{"compound": "Co3Fe2Pt", "space_group": "Pmm2, orthorhombic", "method": "PW91", "near-Fermi-level density of states (DOS, window half-width ≈ 0.4 eV) [states/eV per atom]": 1.034, "spin polarisation near the Fermi level [%]": -54.50, "highest spin moment of any atom [μB]": 2.708}
{"compound": "orthorhombic NiGe", "space_group": "Pnma", "system": "(100) surface, 7.9 Å film", "method": "DFT (PBEsol)", "specific surface energy [J/m2]": 2.0}
{"compound": "FeB-type hafnium monosilicide", "space_group": "Pnma, orthorhombic", "system": "neutral Hf_i center, 32-atom cell, Hf-rich growth conditions", "method": "rev-vdW-DF2", "remark": "doubtful: it includes the strain energy of another functional's geometry", "energy of formation [eV]": 6.9}
{"compound": "MnBi2Te4", "space_group": "R-3m", "system": "sheet, 2 layers", "method": "PBE+D3(BJ)", "remark": "not the ground state", "E_vac − E_CBM [eV]": 4.1}
{"compound": "Pt2STe3", "space_group": "P3m1, trigonal", "method": "r2SCAN+rVV10", "remark": "doubtful: it includes the strain energy of another functional's geometry", "formation energy per atom [eV/atom]": -0.4}
{"compound": "3R graphite (carbon)", "system": "isolated sheet, 2L", "method": "rev-vdW-DF2", "remark": "doubtful", "work function φ [eV]": 4.5, "experiment": "C (graphene, P63/mmc): work function 4.6 eV (monolayer)"}
{"compound": "zinc-blende InSb", "space_group": "F-43m", "system": "(110) surface, 13.8 Å film", "method": "HSE06 hybrid DFT", "E_vac − E_CBM [eV]": 3.7, "experiment": "electron affinity 4.59 eV (single crystal, (110) face, photoelectric threshold minus gap)"}
{"compound": "Ta3GeSi5 (001)", "space_group": "C2, monoclinic", "system": "6.6 Å thick", "method": "DFT (PBEsol)", "average nearest-neighbour interatomic distance [Å]": 2.608, "z_max − z_min of the slab's atomic positions [Å]": 4.646, "separation of the closest pair of atoms [Å]": 2.549}
{"compound": "hcp elemental silver (0001)", "space_group": "P63/mmc, hexagonal", "system": "12.1 Å thick", "method": "PBE+SOC", "remark": "doubtful: it includes the strain energy of another functional's geometry", "specific surface energy [J/m2]": 0.9, "experiment": "Ag (Fm-3m): mean surface energy 1.14 J/m² (crystal-vapor)"}
{"compound": "aluminum nitride (110)", "space_group": "F-43m, cubic", "system": "9.3 Å thick", "method": "r2SCAN meta-GGA", "specific surface energy [J/m2]": 2.5}
{"compound": "FeAsCl", "space_group": "Pmn21", "system": "neutral Cl vacancy, 24-atom cell", "method": "DFT (PBEsol)", "average outward displacement of the defect's nearest neighbors [Å]": 0.087, "largest displacement magnitude among host-lattice atoms [Å]": 0.141}
{"compound": "rock-salt ZrN", "space_group": "Fm-3m", "system": "(001) surface, 9.1 Å film", "method": "DFT (PBEsol)", "specific surface energy [J/m2]": 1.7}
{"compound": "CsCl-type LiAg (110)", "system": "13.5 Å thick", "method": "DFT (PBE)", "specific surface energy [J/m2]": 0.6}
{"compound": "Pb3S2Se", "space_group": "P-3m1", "system": "Cl substituting for S, 1 in 8", "method": "DFT (PBEsol)", "unit-cell parameter a [Å]": 4.237, "c [Å]": 10.32, "mean dopant–neighbour distance over the 6 closest atoms [Å]": 3.062, "volumetric strain based on volume per atom [%]": 0.992}
{"compound": "Al3GaP4", "space_group": "P-43m, cubic", "method": "DFT (PBE)", "unit-cell parameter a [Å]": 5.505}
{"compound": "Al2PAs (11-20)", "space_group": "R3m, rhombohedral", "system": "3.9 Å thick", "method": "PET-OMAD-S+D3(BJ) (machine-learned potential)", "specific surface energy [J/m2]": 1.0}
{"compound": "Pb2STe", "space_group": "R-3m, rhombohedral", "method": "HSE06@PBE", "calculated widest DOS gap near the Fermi level EF [eV]": 0.957, "calculated energy gap between occupied and unoccupied states [eV]": 0.957}
{"compound": "BaSrZnTeO6", "space_group": "F-43m, cubic", "method": "revTPSS", "atomic volume [Å³/atom]": 13}
{"compound": "Ta2WCN2", "space_group": "Amm2, orthorhombic", "method": "DFT-LDA", "remark": "doubtful", "near-Fermi-level density of states (DOS, window half-width ≈ 0.4 eV) [states/eV per atom]": 0.135}
{"compound": "CaCuP", "space_group": "P63/mmc", "system": "neutral Ca vacancy, 24-atom cell", "method": "DFT-LDA", "near-Fermi-level density of states (DOS, window half-width ≈ 0.4 eV) [states/eV per atom]": 0.217}
{"compound": "Ag6InSn", "space_group": "P4/mmm, tetragonal", "method": "r2SCAN meta-GGA", "unit-cell parameter a [Å]": 5.905, "c [Å]": 4.271}
{"compound": "Ni12Al2BiSb", "space_group": "Fmm2", "method": "AM05", "remark": "doubtful: it includes the strain energy of another functional's geometry", "formation energy per atom [eV/atom]": -0.2}
{"compound": "HfTiN2", "space_group": "P-3m1", "system": "(10-10) surface, 7.9 Å film", "method": "DFT (PBE)", "near-Fermi-level density of states (DOS, window half-width ≈ 0.2 eV) [states/eV per atom]": 0.397}
{"compound": "HfZrSe4", "space_group": "P-3m1, trigonal", "system": "Cl_Se center (site 4 of 4), 1 in every 24 substituted", "method": "r2SCAN+rVV10", "calculated widest DOS gap near the Fermi level EF [eV]": 0.284, "calculated energy gap between occupied and unoccupied states [eV]": 0.000}